Relaxed structures from a DFT study of Sr on Ta's site in LiTaO3 (R3c)

They can include metastable forms and reference structures, such as a clean host or a free molecule. Learned potentials proposed many of the starting structures, and made any amorphous part.

A periodic cell (Li16O48SrTa15, charge +1), relaxed in DD-RSH-CAM with forces of up to 0.15 eV/Å left:
80
Lattice="5.1374 -8.8982 0 -5.1374 -8.8982 0 -5.1374 -2.9661 -9.201" pbc="T T T"
Li -2.56 -7.429 -9.095
Li -0.016 -11.96 -8.964
Ta -7.767 -10.415 -8.513
Ta -2.472 -10.369 -8.454
Ta -5.074 -5.976 -8.527
Ta -5.138 -14.838 -8.417
O -4.368 -4.495 -7.725
O -4.159 -19.384 -7.556
O -1.607 -15.131 -7.608
O -1.681 -11.766 -7.607
O -6.625 -11.642 -7.598
O -6.777 -15.033 -7.478
O -4.187 -10.505 -7.482
O -6.978 -8.888 -7.541
O -1.938 -8.839 -7.465
O -4.083 -7.255 -7.515
O -4.103 -16.081 -7.427
O -4.548 -13.303 -7.416
Li -2.55 -13.423 -7.139
Li -7.665 -13.315 -7.127
Li -5.033 -8.816 -6.866
Li -0.05 -8.997 -6.779
Ta -2.457 -16.482 -6.33
Ta -5.041 -11.694 -6.3
Ta -2.558 -7.361 -6.124
Sr 0.041 -12.044 -5.952
O -2.762 -14.615 -5.315
O -1.555 -13.83 -5.294
O -6.525 -12.885 -5.297
O -2.657 -3.299 -5.314
O -3.547 -17.521 -5.195
O -5.727 -10.296 -5.204
O -3.562 -8.671 -5.167
O -6.04 -7.683 -5.23
O -3.274 -5.859 -5.154
O -3.596 -12.098 -5.133
O -0.751 -10.058 -5.149
O -0.956 -7.488 -5.142
Li -2.568 -10.291 -4.582
Li -7.587 -10.263 -4.478
Li -5.172 -6.128 -4.513
Li -0.123 -6.074 -4.259
Ta -5.118 -8.904 -3.863
Ta -0.039 -8.927 -3.888
Ta -2.686 -13.264 -3.682
Ta -2.652 -4.547 -3.677
O -4.369 -13.574 -2.987
O 0.754 -13.486 -2.981
O -1.872 -11.764 -2.955
O 1.044 -10.22 -2.962
O -1.625 -18.065 -2.921
O -4.087 -10.177 -2.914
O -4.592 -7.306 -2.922
O 0.646 -7.281 -2.94
O -1.59 -5.832 -2.9
O -1.69 -14.582 -2.751
O -1.597 -9.081 -2.781
O -2.017 -3.026 -2.776
Li 2.511 -7.434 -2.305
Li -2.568 -7.439 -2.247
Li -0.085 -2.984 -2.207
Li 0.004 -11.777 -2.14
Ta -2.572 -10.359 -1.556
Ta -0.038 -14.828 -1.526
Ta 2.558 -10.342 -1.54
Ta 0.04 -6.012 -1.512
O -3.56 -11.767 -0.731
O -3.482 -6.107 -0.676
O -0.609 -4.43 -0.68
O -0.986 -16.134 -0.575
O 1.511 -11.624 -0.561
O -0.965 -10.628 -0.566
O -3.216 -8.853 -0.606
O 1.906 -8.81 -0.643
O -1.011 -7.272 -0.646
O 1.656 -6.141 -0.587
O -0.957 -1.736 -0.635
O -0.594 -13.301 -0.54
Li -0.057 -8.902 -0.089
Li -2.494 -4.358 -0.1

A periodic cell (Li16O48SrTa15, charge -2, net moment 1 μB), relaxed in DD-RSH-CAM with forces of up to 0.15 eV/Å left:
80
Lattice="5.1374 -8.8982 0 -5.1374 -8.8982 0 -5.1374 -2.9661 -9.201" pbc="T T T"
Li -5.138 -11.85 -9.179
Li -2.581 -7.462 -9.183
Li -0.034 -11.882 -8.997
Ta -5.139 -14.838 -8.468
Ta -7.726 -10.389 -8.46
Ta -2.596 -10.381 -8.486
Ta -5.094 -5.956 -8.501
O -4.209 -19.339 -7.653
O -1.718 -11.772 -7.709
O -4.367 -4.499 -7.697
O -1.626 -15.095 -7.561
O -4.122 -16.112 -7.496
O -6.768 -15.044 -7.527
O -4.503 -13.296 -7.528
O -6.682 -11.675 -7.489
O -4.224 -10.594 -7.515
O -7.052 -8.854 -7.511
O -1.959 -8.837 -7.519
O -4.114 -7.267 -7.528
Li -2.546 -13.371 -6.957
Li -5.099 -8.908 -6.919
Li -2.599 -4.402 -6.852
Li -0.042 -8.945 -6.841
Ta -2.54 -16.343 -6.214
Ta -5.116 -11.907 -6.16
Ta -2.535 -7.392 -6.167
Sr -0.039 -11.9 -6.038
O -3.575 -17.586 -5.222
O -3.144 -14.791 -5.202
O -1.246 -13.702 -5.246
O -6.001 -13.23 -5.172
O -3.456 -12.077 -5.216
O -5.703 -10.357 -5.194
O -3.572 -8.673 -5.193
O -6.068 -7.687 -5.217
O -0.941 -7.482 -5.185
O -3.206 -5.86 -5.247
O -0.841 -9.99 -5.144
O -3.102 -3.144 -5.145
Li -7.667 -10.34 -4.574
Li -2.615 -10.336 -4.597
Li -5.072 -6.073 -4.549
Li -0.02 -5.94 -4.468
Ta -5.131 -8.92 -3.889
Ta -0.041 -8.909 -3.887
Ta -2.568 -4.387 -3.893
Ta -2.63 -13.346 -3.787
O 0.891 -13.557 -2.984
O -1.872 -11.81 -2.981
O 0.639 -7.291 -2.955
O -1.622 -18.049 -2.938
O -4.261 -13.532 -2.926
O -4.081 -10.186 -2.933
O 1.015 -10.206 -2.949
O -4.552 -7.351 -2.939
O -1.545 -5.777 -2.913
O -1.636 -14.618 -2.785
O -1.609 -9.054 -2.78
O -1.919 -2.965 -2.787
Li -2.558 -7.356 -2.261
Li 0.035 -11.857 -2.232
Li 2.5 -7.401 -2.236
Li -0.017 -2.989 -2.199
Ta 0.006 -14.837 -1.571
Ta -2.561 -10.358 -1.57
Ta 2.577 -10.372 -1.576
Ta -0.044 -5.976 -1.601
O -3.569 -11.739 -0.719
O 1.904 -8.81 -0.709
O -3.459 -6.139 -0.684
O -0.617 -4.416 -0.655
O -0.999 -16.1 -0.615
O -0.578 -13.289 -0.607
O 1.538 -11.653 -0.609
O -0.942 -10.623 -0.603
O -3.185 -8.88 -0.589
O -1.013 -7.259 -0.617
O 1.615 -6.152 -0.645
O -0.952 -1.708 -0.621
Li -2.517 -4.421 -0.041

A periodic cell (Li16O48SrTa15, charge -3), relaxed in DD-RSH-CAM with forces of up to 0.20 eV/Å left:
80
Lattice="5.1374 -8.8982 0 -5.1374 -8.8982 0 -5.1374 -2.9661 -9.201" pbc="T T T"
Li 0.003 -11.864 -9.011
Ta -5.138 -14.833 -8.476
Ta -7.696 -10.356 -8.488
Ta -2.596 -10.388 -8.487
Ta -5.115 -5.954 -8.487
O -4.192 -19.316 -7.705
O -1.726 -11.77 -7.698
O -4.35 -4.51 -7.704
O -4.137 -16.136 -7.523
O -1.634 -15.076 -7.514
O -6.766 -15.042 -7.525
O -4.503 -13.307 -7.53
O -6.676 -11.674 -7.51
O -4.224 -10.589 -7.52
O -7.059 -8.84 -7.523
O -1.96 -8.839 -7.518
O -4.126 -7.264 -7.517
Li -2.507 -13.358 -6.859
Li -5.138 -8.899 -6.928
Li -0.036 -8.949 -6.857
Li -2.585 -4.396 -6.854
Ta -2.605 -16.301 -6.167
Ta -5.126 -11.908 -6.169
Ta -2.538 -7.39 -6.167
Sr 0.006 -11.869 -6.066
O -3.587 -17.642 -5.234
O -3.318 -14.876 -5.188
O -6.004 -13.232 -5.186
O -3.475 -12.083 -5.232
O -5.706 -10.351 -5.202
O -3.583 -8.667 -5.195
O -6.109 -7.671 -5.199
O -0.95 -7.485 -5.182
O -3.204 -5.863 -5.239
O -1.181 -13.564 -5.136
O -0.871 -9.993 -5.14
O -3.073 -3.139 -5.134
Li -2.625 -10.361 -4.566
Li -7.655 -10.332 -4.57
Li -5.112 -5.996 -4.574
Li 0.003 -5.931 -4.466
Ta -2.523 -13.379 -3.887
Ta -5.139 -8.901 -3.898
Ta -0.044 -8.922 -3.888
Ta -2.564 -4.394 -3.886
O 0.916 -13.546 -2.954
O -1.915 -11.812 -2.953
O -1.626 -18.049 -2.936
O -4.232 -13.582 -2.933
O -4.103 -10.18 -2.934
O 1.004 -10.231 -2.948
O -4.541 -7.357 -2.941
O 0.632 -7.341 -2.93
O -1.535 -5.773 -2.929
O -1.619 -14.661 -2.778
O -1.612 -9.067 -2.785
O -1.899 -2.967 -2.781
Li 0.002 -11.867 -2.255
Li -2.531 -7.357 -2.232
Li 2.503 -7.413 -2.228
Li 0.037 -3.024 -2.231
Ta -0.003 -14.842 -1.581
Ta -2.568 -10.375 -1.58
Ta 2.578 -10.384 -1.579
Ta 0.003 -5.934 -1.641
O -3.58 -11.737 -0.706
O 1.909 -8.824 -0.706
O -3.457 -6.131 -0.704
O -0.984 -16.114 -0.603
O -0.589 -13.298 -0.609
O 1.548 -11.661 -0.602
O -0.946 -10.627 -0.603
O -3.184 -8.883 -0.606
O -1.006 -7.23 -0.646
O 1.626 -6.157 -0.643
O -0.614 -4.412 -0.645
O -0.962 -1.695 -0.6
Li -0.021 -8.859 -0.002
Li 2.551 -4.494 -0.002
Li -2.517 -4.449 0

A periodic cell (Li16O48SrTa15, charge -2, net moment 1 μB), relaxed in DD-RSH-CAM with forces of up to 0.17 eV/Å left:
80
Lattice="5.1374 -8.8982 0 -5.1374 -8.8982 0 -5.1374 -2.9661 -9.201" pbc="T T T"
Li -5.161 -11.833 -9.191
Li -7.685 -7.416 -9.174
Li 0.007 -11.823 -9
Ta -5.142 -14.828 -8.47
Ta -7.687 -10.36 -8.49
Ta -2.608 -10.407 -8.499
Ta -5.125 -5.913 -8.458
O -4.194 -19.321 -7.715
O -1.708 -11.76 -7.691
O -4.364 -4.482 -7.654
O -1.976 -8.834 -7.562
O -4.125 -16.138 -7.525
O -6.753 -15.064 -7.503
O -1.632 -15.069 -7.495
O -4.503 -13.304 -7.534
O -6.673 -11.676 -7.513
O -4.23 -10.596 -7.527
O -7.061 -8.838 -7.518
O -4.138 -7.26 -7.506
Li -5.156 -17.806 -6.953
Li -2.507 -13.344 -6.858
Li -5.162 -8.925 -6.919
Li -2.581 -4.395 -6.84
Ta -2.605 -16.309 -6.162
Ta -5.129 -11.909 -6.171
Ta -2.597 -7.43 -6.209
Sr 0.001 -11.815 -6.042
O -3.599 -17.664 -5.227
O -3.317 -14.882 -5.173
O -6.004 -13.241 -5.19
O -3.471 -12.085 -5.24
O -5.714 -10.359 -5.198
O -0.967 -9.872 -5.244
O -3.615 -8.693 -5.216
O -6.115 -7.671 -5.192
O -0.957 -7.663 -5.195
O -3.16 -5.903 -5.229
O -1.169 -13.537 -5.148
O -3.085 -3.168 -5.141
Li -7.643 -10.358 -4.595
Li -5.111 -5.985 -4.577
Li -2.72 -10.367 -4.545
Li -0.001 -5.917 -4.484
Ta -2.514 -13.381 -3.897
Ta -5.159 -8.897 -3.889
Ta -2.553 -4.409 -3.889
Ta 0.038 -8.84 -3.787
O 0.933 -13.566 -2.956
O -1.911 -11.787 -2.983
O 0.987 -10.263 -2.981
O -1.495 -5.802 -2.953
O -1.642 -18.061 -2.935
O -4.227 -13.57 -2.916
O -4.091 -10.172 -2.935
O -4.541 -7.361 -2.945
O 0.693 -7.344 -2.92
O -1.606 -14.645 -2.784
O -1.564 -9.07 -2.792
O -1.892 -2.974 -2.783
Li 0.049 -3.001 -2.259
Li -0.003 -11.897 -2.236
Li -2.52 -7.362 -2.24
Li 2.563 -7.388 -2.195
Ta 0.01 -14.847 -1.578
Ta -2.569 -10.384 -1.572
Ta 2.593 -10.402 -1.567
Ta -0.009 -5.871 -1.601
O -3.584 -11.728 -0.687
O 1.904 -8.83 -0.721
O -3.442 -6.135 -0.707
O -0.997 -16.116 -0.623
O -0.576 -13.294 -0.617
O 1.55 -11.665 -0.606
O -0.943 -10.639 -0.603
O -3.162 -8.876 -0.621
O -0.993 -7.222 -0.648
O 1.625 -6.148 -0.648
O -0.638 -4.389 -0.618
O -0.955 -1.693 -0.586
Li 2.577 -4.505 -0.033

A periodic cell (Li16O48SrTa15, charge -1, net moment 2 μB), relaxed in DD-RSH-CAM with forces of up to 0.15 eV/Å left:
80
Lattice="5.1374 -8.8982 0 -5.1374 -8.8982 0 -5.1374 -2.9661 -9.201" pbc="T T T"
Li -5.154 -11.859 -9.159
Li -7.68 -7.381 -9.197
Li -0.038 -11.838 -9.006
Ta -5.146 -14.834 -8.476
Ta -7.712 -10.376 -8.466
Ta -2.615 -10.403 -8.505
Ta -5.104 -5.917 -8.47
O -4.21 -19.311 -7.684
O -1.721 -11.77 -7.713
O -4.364 -4.481 -7.663
O -1.971 -8.848 -7.56
O -4.109 -16.107 -7.506
O -6.75 -15.073 -7.509
O -1.616 -15.063 -7.515
O -4.521 -13.292 -7.545
O -6.695 -11.672 -7.484
O -4.232 -10.6 -7.526
O -7.059 -8.844 -7.505
O -4.127 -7.261 -7.513
Li -5.163 -17.778 -6.95
Li -2.571 -13.358 -6.955
Li -5.136 -8.935 -6.912
Li -2.597 -4.4 -6.837
Ta -2.562 -16.328 -6.192
Ta -5.121 -11.913 -6.17
Ta -2.585 -7.435 -6.208
Sr -0.022 -11.83 -6.071
O -3.583 -17.607 -5.211
O -3.158 -14.793 -5.192
O -1.142 -13.662 -5.192
O -5.996 -13.238 -5.175
O -3.451 -12.098 -5.239
O -5.71 -10.367 -5.194
O -0.947 -9.895 -5.212
O -3.6 -8.7 -5.215
O -6.084 -7.679 -5.206
O -0.943 -7.672 -5.211
O -3.145 -5.912 -5.225
O -3.114 -3.174 -5.142
Li -7.645 -10.379 -4.59
Li -2.726 -10.354 -4.548
Li -5.034 -6.096 -4.519
Li -0.037 -5.92 -4.48
Ta -5.155 -8.914 -3.895
Ta -2.557 -4.402 -3.895
Ta -2.642 -13.366 -3.794
Ta 0.042 -8.814 -3.781
O 0.911 -13.573 -2.98
O -1.877 -11.798 -3.023
O 0.994 -10.238 -2.984
O -4.556 -7.357 -2.95
O -1.626 -18.064 -2.932
O -4.255 -13.517 -2.89
O -4.071 -10.171 -2.941
O 0.69 -7.29 -2.934
O -1.5 -5.8 -2.932
O -1.636 -14.607 -2.785
O -1.556 -9.051 -2.785
O -1.908 -2.974 -2.791
Li -2.548 -7.358 -2.271
Li 0.014 -11.889 -2.222
Li 2.555 -7.371 -2.181
Li -0.009 -2.966 -2.21
Ta 0.017 -14.846 -1.579
Ta -2.564 -10.361 -1.575
Ta 2.587 -10.392 -1.573
Ta -0.063 -5.915 -1.549
O -3.576 -11.723 -0.703
O 1.896 -8.824 -0.727
O -3.453 -6.142 -0.696
O 1.608 -6.142 -0.653
O -1.008 -16.109 -0.638
O -0.572 -13.299 -0.613
O 1.547 -11.659 -0.61
O -0.948 -10.639 -0.61
O -3.163 -8.877 -0.608
O -0.994 -7.244 -0.609
O -0.648 -4.404 -0.614
O -0.952 -1.702 -0.608
Li 2.577 -4.522 -0.022

A periodic cell (Li16O48SrTa15, net moment 1 μB), relaxed in DD-RSH-CAM with forces of up to 0.25 eV/Å left:
80
Lattice="5.1374 -8.8982 0 -5.1374 -8.8982 0 -5.1374 -2.9661 -9.201" pbc="T T T"
Li -5.156 -11.863 -9.156
Li -2.546 -7.453 -9.12
Li -0.056 -11.939 -8.97
Ta -7.774 -10.453 -8.476
Ta -5.066 -5.973 -8.529
Ta -5.133 -14.835 -8.449
Ta -2.575 -10.386 -8.446
O -1.713 -11.794 -7.69
O -4.377 -4.511 -7.698
O -4.195 -19.371 -7.58
O -1.603 -15.129 -7.612
O -6.768 -15.058 -7.518
O -4.523 -13.3 -7.478
O -6.696 -11.685 -7.486
O -4.211 -10.609 -7.471
O -6.989 -8.91 -7.518
O -1.953 -8.855 -7.473
O -4.096 -7.272 -7.531
O -4.092 -16.072 -7.449
Li -2.58 -13.435 -7.182
Li -5.015 -8.916 -6.878
Li -2.581 -4.452 -6.914
Li -0.063 -9.005 -6.798
Ta -2.451 -16.472 -6.34
Ta -5.123 -11.868 -6.154
Ta -2.551 -7.37 -6.153
Sr -0.124 -12.034 -5.997
O -2.761 -14.618 -5.316
O -1.556 -13.855 -5.296
O -3.556 -17.484 -5.202
O -6.161 -13.153 -5.168
O -5.718 -10.337 -5.18
O -3.566 -8.667 -5.183
O -6.041 -7.687 -5.234
O -0.964 -7.477 -5.154
O -3.237 -5.824 -5.239
O -3.056 -3.049 -5.194
O -3.518 -12.076 -5.129
O -0.777 -10.024 -5.135
Li -2.588 -10.272 -4.593
Li -2.49 -19.129 -4.486
Li -5.111 -6.118 -4.519
Li -0.193 -5.959 -4.347
Ta -5.115 -8.909 -3.877
Ta -0.038 -8.896 -3.887
Ta -2.54 -4.483 -3.786
Ta -2.67 -13.253 -3.677
O 0.857 -13.499 -3.033
O 1.041 -10.191 -2.964
O 0.636 -7.253 -2.951
O -1.614 -18.045 -2.93
O -4.316 -13.543 -2.928
O -1.842 -11.763 -2.939
O -4.072 -10.164 -2.916
O -4.575 -7.316 -2.941
O -1.591 -5.807 -2.882
O -1.661 -14.571 -2.77
O -1.596 -9.049 -2.778
O -1.964 -2.992 -2.787
Li 2.514 -7.406 -2.271
Li 0.062 -11.82 -2.177
Li -2.577 -7.401 -2.24
Li -0.067 -2.981 -2.182
Ta -0.011 -14.84 -1.55
Ta -2.548 -10.347 -1.56
Ta 2.569 -10.34 -1.564
Ta 0.006 -6.021 -1.518
O -3.547 -11.746 -0.727
O 1.907 -8.803 -0.682
O -3.477 -6.136 -0.667
O -0.613 -4.432 -0.679
O -1.002 -16.091 -0.594
O -0.564 -13.285 -0.585
O 1.536 -11.625 -0.592
O -0.95 -10.605 -0.567
O -3.216 -8.868 -0.588
O -1.001 -7.277 -0.598
O 1.63 -6.141 -0.591
O -0.949 -1.719 -0.637
Li -2.497 -4.373 -0.144

A periodic cell (Li16O48SrTa15, charge +3), relaxed in DD-RSH-CAM with forces of up to 0.21 eV/Å left:
80
Lattice="5.1374 -8.8982 0 -5.1374 -8.8982 0 -5.1374 -2.9661 -9.201" pbc="T T T"
Li -2.721 -16.362 -9.12
Li -5.176 -11.93 -9.123
Li -0.086 -11.68 -9.083
Ta -5.301 -6.106 -8.648
Ta -5.172 -14.837 -8.459
Ta -2.63 -10.402 -8.525
Ta -7.747 -10.386 -8.419
O -4.259 -19.355 -7.669
O -1.689 -11.724 -7.697
O -1.699 -15.08 -7.564
O -2 -8.835 -7.594
O -4.155 -16.108 -7.459
O -6.787 -15.1 -7.503
O -4.564 -13.282 -7.536
O -4.247 -10.597 -7.525
O -7.125 -8.841 -7.467
O -4.237 -7.27 -7.519
O -6.731 -11.676 -7.414
Li -5.194 -17.72 -7.275
Li -2.662 -13.363 -7.214
O -4.635 -4.616 -7.187
Li -5.245 -8.973 -6.839
Li -7.566 -13.379 -6.748
Ta -2.761 -7.453 -6.328
Ta -5.091 -11.845 -6.189
Ta -2.587 -16.323 -6.141
O -0.01 -13.884 -6.053
Sr -0.198 -11.501 -5.905
O -3.386 -12.096 -5.256
O -0.935 -9.38 -5.27
O -3.09 -14.703 -5.19
O -6.057 -13.158 -5.159
O -5.713 -10.358 -5.18
O -3.648 -8.711 -5.229
O -1.021 -7.958 -5.235
O -6.1 -7.667 -5.183
O -2.981 -5.956 -5.2
O -3.121 -3.124 -5.168
O -3.577 -17.554 -5.088
Li -5.095 -14.773 -4.58
Li -7.585 -10.291 -4.495
Li -4.96 -6.143 -4.458
Li -2.76 -10.289 -4.443
Ta -5.163 -8.899 -3.874
Ta -2.752 -13.327 -3.772
Ta -2.437 -4.502 -3.782
Ta 0.118 -8.848 -3.634
O -1.893 -11.763 -3.06
O -1.515 -14.523 -2.987
O 0.972 -13.554 -3.037
O 1.017 -10.327 -2.963
O -4.533 -7.349 -2.952
O -1.638 -18.093 -2.917
O -4.062 -10.16 -2.921
O 0.743 -7.251 -2.905
O -1.474 -5.869 -2.92
O -4.278 -13.461 -2.823
O -1.88 -2.997 -2.766
O -1.519 -9.059 -2.728
Li -5.125 -11.743 -2.384
Li -2.447 -16.29 -2.277
Li -2.615 -7.429 -2.261
Li -0.044 -11.914 -2.203
Ta 0.024 -14.824 -1.603
Ta -2.588 -10.361 -1.526
Ta 2.578 -10.411 -1.532
Ta -0.03 -6.032 -1.508
O -1.061 -16.064 -0.702
O 1.883 -8.833 -0.724
O -3.472 -6.163 -0.689
O -0.559 -13.287 -0.635
O -3.636 -11.673 -0.578
O 1.56 -11.656 -0.558
O -0.965 -10.661 -0.597
O -3.189 -8.888 -0.556
O -0.977 -7.286 -0.552
O 1.612 -6.079 -0.635
O -0.762 -4.475 -0.604
O -0.934 -1.678 -0.533
Li -2.509 -13.382 -0.081

A periodic cell (Li16O48SrTa15, charge -1, net moment 2 μB), relaxed in HSE06 with forces of up to 0.13 eV/Å left:
80
Lattice="5.1374 -8.8982 0 -5.1374 -8.8982 0 -5.1374 -2.9661 -9.201" pbc="T T T"
Li -5.149 -11.855 -9.157
Li -7.684 -7.395 -9.199
Li -0.033 -11.841 -8.987
Ta -5.149 -14.836 -8.472
Ta -7.724 -10.394 -8.459
Ta -2.607 -10.403 -8.502
Ta -5.112 -5.903 -8.477
O -1.718 -11.777 -7.694
O -4.212 -19.324 -7.646
O -1.954 -8.833 -7.581
O -4.375 -4.48 -7.626
O -4.119 -16.122 -7.505
O -1.632 -15.059 -7.539
O -6.766 -15.048 -7.512
O -4.498 -13.291 -7.548
O -6.69 -11.692 -7.493
O -4.232 -10.591 -7.524
O -7.045 -8.844 -7.512
O -4.14 -7.278 -7.523
Li -5.156 -17.769 -6.953
Li -2.58 -13.36 -6.966
Li -5.138 -8.94 -6.913
Li -2.595 -4.401 -6.834
Ta -2.544 -16.349 -6.209
Ta -5.114 -11.911 -6.166
Ta -2.617 -7.438 -6.232
Sr -0.07 -11.823 -5.992
O -3.567 -17.609 -5.209
O -3.158 -14.785 -5.199
O -1.211 -13.711 -5.207
O -5.991 -13.259 -5.186
O -3.436 -12.076 -5.238
O -5.724 -10.369 -5.193
O -0.945 -9.802 -5.225
O -3.605 -8.708 -5.223
O -6.068 -7.678 -5.213
O -0.937 -7.649 -5.215
O -3.16 -5.915 -5.233
O -3.107 -3.168 -5.161
Li -7.649 -10.373 -4.583
Li -2.696 -10.342 -4.552
Li -5.045 -6.08 -4.528
Li -0.019 -5.929 -4.474
Ta -5.156 -8.919 -3.89
Ta -2.556 -4.401 -3.9
Ta -2.621 -13.35 -3.787
Ta 0.043 -8.838 -3.777
O 0.897 -13.561 -2.993
O -1.838 -11.779 -3.031
O 0.991 -10.272 -2.986
O -4.539 -7.357 -2.953
O -1.644 -18.045 -2.936
O -4.258 -13.514 -2.9
O -4.071 -10.191 -2.944
O 0.7 -7.289 -2.943
O -1.508 -5.809 -2.944
O -1.646 -14.621 -2.765
O -1.563 -9.03 -2.762
O -1.888 -2.971 -2.798
Li -2.556 -7.356 -2.258
Li 0.021 -11.895 -2.215
Li 2.552 -7.379 -2.179
Li 0.004 -2.965 -2.206
Ta 0.011 -14.847 -1.576
Ta -2.558 -10.357 -1.572
Ta 2.588 -10.4 -1.572
Ta -0.059 -5.917 -1.555
O -3.562 -11.729 -0.695
O 1.886 -8.832 -0.722
O -3.454 -6.137 -0.685
O 1.617 -6.141 -0.657
O -0.993 -16.139 -0.635
O -0.588 -13.296 -0.614
O 1.56 -11.679 -0.61
O -0.931 -10.622 -0.611
O -3.2 -8.879 -0.598
O -0.998 -7.255 -0.614
O -0.654 -4.399 -0.626
O -0.93 -1.675 -0.612
Li 2.573 -4.515 -0.028
